1. delafossite CuGaO2 [R-3m], Ag substituting for Cu, 14.3% Ag: HSE06 calculated widest gap near the Fermi level 2.370 eV, calculated gap between filled and empty levels 2.370 eV [measured: undoped CuGaO2 (R-3m): band gap = 2.55 eV (powder, optical absorption)]
2. RuMgO4 [P21/c, no. 14], (001) face, 5.0 Å thick film: WC (remark: doubtful: it includes the strain energy of another functional's geometry) surface energy 1.08 J/m2
3. V3Ti5O16 [P1, no. 1]: HSE12s largest spin moment on one atom 0.842 μB
4. wurtzite-stannite copper zinc silicon selenide, Ni replacing Cu (Ni(Cu)), on 1 of 8 sublattice sites: r²SCAN calculated widest gap near the Fermi level 0.629 eV, calculated gap between filled and empty levels 0.629 eV [measured: undoped Cu2ZnSiSe4 (orthorhombic, wurtzite-derived, Pmn21): band gap = 2.2 eV]
5. FeTl2LiF6 [Fm-3m, no. 225], neutral missing Tl atom (V(Tl)), 40-atom supercell, elemental reference states: r2SCAN+rVV10 formation energy 3.37 eV
6. Mo4N3 [Imm2, no. 44], O replacing N (O(N)) (site 2 of 2), 11.1% O doping: r²SCAN density of states within about 0.4 eV of the Fermi level 0.406 states/eV per atom
7. Co2YGe2 [P4/nmm, no. 129], (100) face, 6.0 Å thick film: r²SCAN work function 4.05 eV
8. SnZrO3 [R-3], sheet, 3 layers: TASK electron affinity 1.93 eV
9. Al4ZnO7 [C2/c, no. 15], neutral missing O atom (V(O)) (site 2 of 4), 48-atom supercell, elemental reference states: r2SCAN+rVV10 (remark: doubtful: it includes the strain energy of another functional's geometry) formation energy 6.43 eV
10. BiMg2SbN4 [Pmn21, no. 31]: mBJ calculated band gap 1.46 eV
11. PtK2Te2 [C2/m, no. 12], Cl replacing Te (Cl(Te)), on 1 of 14 sublattice sites: GGA-PBEsol (remark: doubtful: this method may have relaxed the cell to another structure than the given one) substitution energy -0.07 eV
12. GeSi6 [I41/amd, no. 141], Ga replacing Si (Ga(Si)) (site 1 of 3), 4.17% Ga doping: LDA calculated widest gap near the Fermi level 0.219 eV, calculated gap between filled and empty levels 0.000 eV
13. Al2Ga6As7Sb [Cm, no. 8]: evGW0@r2SCAN calculated band gap 1.43 eV
14. Nb2CSSe, sheet: LDA density of states within about 0.4 eV of the Fermi level 0.272 states/eV per atom
15. Al2Mo5Ti [R-3m, no. 166], Ga replacing Al (Ga(Al)), on 1 of 8 sublattice sites: HSE06 (remark: doubtful: it includes the strain energy of another functional's geometry) substitution energy 0.22 eV
16. PdTeI2 [P21/m, no. 11], 2D form, 2-layer stack: HSE06+D3(BJ) calculated band gap 0.36 eV
17. SnGaAg2Ba [P4/nmm, no. 129], (100) face, 11.8 Å thick film: GGA-PBEsol density of states within about 0.2 eV of the Fermi level 0.610 states/eV per atom
18. Ag2CdGeS4 [Pna21]: SG4 calculated widest gap near the Fermi level 0.870 eV, calculated gap between filled and empty levels 0.870 eV [measured: optical gap = 2.32 eV (at an unstated temperature, by diffuse reflectance spectroscopy)]
19. mitrofanovite Pt3Te4, Y replacing Pt (Y(Pt)) (next to 6 Te), on 1 of 21 sublattice sites: GGA-PBEsol density of states within about 0.4 eV of the Fermi level 0.369 states/eV per atom
20. SnSr2I6 [C2/m, no. 12], 2D form, 2-layer stack: LDA ionization potential 6.35 eV
21. Ac2MgO4 [I4/mmm, no. 139], P replacing O (P(O)) (next to 2 Mg), on 1 of 20 sublattice sites: HISS calculated widest gap near the Fermi level 2.574 eV, calculated gap between filled and empty levels 2.574 eV, net spin moment of the cell 1 μB, largest spin moment on one atom 0.433 μB
22. Ti2Te [I4/mmm, no. 139]: mBEEF density of states within about 0.2 eV of the Fermi level 0.708 states/eV per atom, mean Fermi velocity 3.967 10⁵ m/s
23. europium hydride bromide [P4/nmm, no. 129], (100) face, 10.1 Å thick film: r²SCAN ionization potential 2.32 eV
24. Cu3NiLa3 [C2/m, no. 12], (001) face, 14.5 Å thick film: PET-OMat-S (machine-learned potential) surface energy 0.87 J/m2
25. Al2Ta3C [P4132, no. 213], Ge replacing C (Ge(C)), on 1 of 4 sublattice sites: r²SCAN lattice constant a 7.186 Å, mean distance from the doped site to its 6 nearest neighbours 2.465 Å, change in volume per atom 5.493 %
26. D019 Ir3Mo: HSE06 density of states within about 0.4 eV of the Fermi level 0.470 states/eV per atom
27. Mg2Pd3Sn3 [P63/mcm]: r²SCAN volume 19.6 Å³/atom
28. MoHfO4 [I41/amd, no. 141], (110) face, 5.3 Å thick film: HISS electron affinity 2.20 eV
29. Y2CaO4 [Cmcm, no. 63], Hf replacing Y (Hf(Y)), on 1 of 8 sublattice sites: LDA (remark: doubtful: it includes the strain energy of another functional's geometry) substitution energy 0.68 eV
30. elemental ruthenium [R-3m, no. 166], (0001) face, 17.1 Å thick film: HISS density of states within about 0.2 eV of the Fermi level 0.723 states/eV per atom
31. Ti2NbHfC4 [P-1, no. 2]: r²SCAN calculated band gap 0.00 eV
32. diindium trisulfide [I41/amd, no. 141], As replacing S (As(S)) (site 1 of 3), on 1 of 24 sublattice sites: LDA (remark: doubtful: it includes the strain energy of another functional's geometry) substitution energy 2.34 eV